[HSE06 with a spin-orbit shift] bilayer with Bi₂Se₃ on top of GeSe (remark: unreliable, as it has next to no gap): calculated energy gap of GeSe = 1.819 eV, calculated energy gap of Bi₂Se₃ = 0.792 eV
[r2SCAN] Zr₃Ir₂AuZn₃ (space group P-62m): main component Vzz of the EFG tensor at Ir = 34.0 ×10²¹ V/m², Ir quadrupolar asymmetry parameter ηQ = 0.00
[r2SCAN] Ca₃Ir(CN)₃ (space group P6₃/m): magnitude of CQ(Ir) = 571 MHz, highest-frequency Ir NQR line = 285 MHz, main component Vzz of the EFG tensor at C = -5.07 ×10²¹ V/m², C quadrupolar asymmetry parameter ηQ = 0.23
[G0W0@PBE] BaCrO₄ (space group Pnma), on the r2SCAN structure: calculated Eg (direct) = 5.08 eV [experiment: optical gap 2.63 eV (at an unstated temperature)]
[r2SCAN] BaPdAuGa₂ (space group P4/nmm), 197Au Mössbauer spectrum: Mössbauer quadrupole splitting of gold = 1.15 mm/s, main component Vzz of the EFG tensor at Au = 10.8 ×10²¹ V/m², Au quadrupolar asymmetry parameter ηQ = 0.00
[r²SCAN + spin-orbit coupling] Ca3P2 (space group C2/m), holes: Seebeck coefficient at 300 K and a carrier concentration of 1e+21 cm⁻³ = 62 uV/K
[r²SCAN+U+rVV10] Mn(SO₄)₂ (space group P-1): B0 = 40 GPa
[r2SCAN] La₂O₂(CO₃) (space group C2/c), at 300 K: lattice thermal conductivity κL = 2.8 W/m·K, κ_lat without phonon-isotope scattering = 2.8 W/m·K, polycrystalline lattice thermal conductivity (100 nm grain size) = 2.0 W/m·K, lattice heat diffusivity = 1.3 mm²/s, anharmonic phonon line width in % of frequency (heat-capacity-weighted average) = 2.6